Fe3Al in I4/mmm, (100)-oriented surface, 8.0 Å thick film by HISS -> theoretical band gap 0.00 eV; vs experiment: bulk Fe3Al (Fm-3m): band gap = 0 eV (metallic, no gap)
Al5Si in P-62m, (10-10) surface, 16.9 Å film by HSE06 -> theoretical band gap 0.00 eV
K4Ca4As3P in I4mm by HSE06 -> theoretical band gap 2.12 eV
HfPt2S6 in R-3, nanosheet, 2L by HISS+SOC -> theoretical band gap 2.73 eV
Cd2HgSeTe2 in Cmc21, (010) surface, 11.7 Å film by HSE06 -> theoretical band gap 1.65 eV
Hf2Ni4ZnAl in P-3m1 by HSE06 -> theoretical band gap 0.00 eV
awaruite (Ni3Fe), (311)-oriented surface, 4.2 Å thick film by HSE06 -> theoretical band gap 0.00 eV
BeGeN2 in Pna21 by PBEsol -> theoretical band gap 3.49 eV; vs experiment: BeGeN2 (Pmc21): band gap = 4.9 eV (powder, diffuse reflectance)
Sc5PSe4 in I4/m, (100) surface, 4.3 Å film by HSE03 -> theoretical band gap 0.00 eV
SrRh2Sn2 in I4/mmm, (100)-oriented surface, 4.4 Å thick film by HISS -> theoretical band gap 0.00 eV
Ti4Cu5Ag7 in P-43m by r2SCAN -> theoretical band gap 0.00 eV
Ag8Si3GeS12 in P1 by HLE16 -> theoretical band gap 2.53 eV
K2CdSnS4 in I-42m, (001)-oriented surface, 10.1 Å thick film by optB88-vdW -> theoretical band gap 0.18 eV; vs experiment: bulk K2CdSnS4 (monoclinic): band gap = 2.2 eV
Ti4AuZn in P4/mmm, (110) surface, 4.2 Å film by HSE06 -> theoretical band gap 0.00 eV
Co2Ni3Al2 in C2/m, (100)-oriented surface, 7.5 Å thick film by AM05 -> theoretical band gap 0.00 eV
Cd2OTe in I-42d, (110)-oriented surface, 6.1 Å thick film by LDA -> theoretical band gap 0.78 eV
Cs4KH5, slab model of the (11-20) surface, slab thickness of about 9 Å, indexed in the ordered cell, Cs atoms nearest the surface replaced with Li by HSE06 -> theoretical band gap 3.83 eV
Ba6Ru2N6O in R-3 by HSE06 (remark: doubtful) -> theoretical band gap 0.76 eV
chalcopyrite CuBSe2, (110)-oriented surface, 7.4 Å thick film by HISS -> theoretical band gap 2.65 eV
NbCoGe in Pnma, (001)-oriented surface, 7.1 Å thick film by PBEsol -> theoretical band gap 0.00 eV
CaSnHgO2Cl2 in Cm by HLE16 -> theoretical band gap 2.79 eV
tetragonal YNbO4 in I41/a, (001)-oriented surface, 5.4 Å thick film by HSE12 -> theoretical band gap 6.42 eV; vs experiment: bulk YNbO4 (C2/c): optical gap = 4.3 eV (luminescence excitation spectrum)
Ca8Mg2In in Imm2 by HSE06 -> theoretical band gap 0.00 eV
AuCu2Sn4 in R-3m, (0001)-oriented surface, 8.9 Å thick film by optB88-vdW -> theoretical band gap 0.00 eV
Ag6Al in I4/mmm by HSE06 -> theoretical band gap 0.00 eV
TiAgCuAl in F-43m by PBEsol -> theoretical band gap 0.00 eV
CsSnSb in C2/m by HSE06 -> theoretical band gap 0.00 eV
IrGaGe2 in Cmcm, (110) surface, 3.6 Å film by HSE06 -> theoretical band gap 0.00 eV
CdSiP2 in I-42d by r2SCAN -> theoretical band gap 1.60 eV; vs experiment: band gap = 2.2 eV (chalcopyrite, 298 K)
Ru2Te3 in R-3 by HISS -> theoretical band gap 0.00 eV
SrCu2SiS4 in I-42m, (100)-oriented surface, 15.3 Å thick film by HSE06 -> theoretical band gap 2.53 eV; vs experiment: bulk SrCu2SiS4 (P3121): band gap = 3.04 eV (powder, 295 K, diffuse reflectance)
MoTe2 in P63mc, nanosheet, 1 monolayer by HSE06 -> theoretical band gap 1.52 eV; vs experiment: MoTe2 (P63/mmc): optical gap = 1.1 eV (monolayer, direct)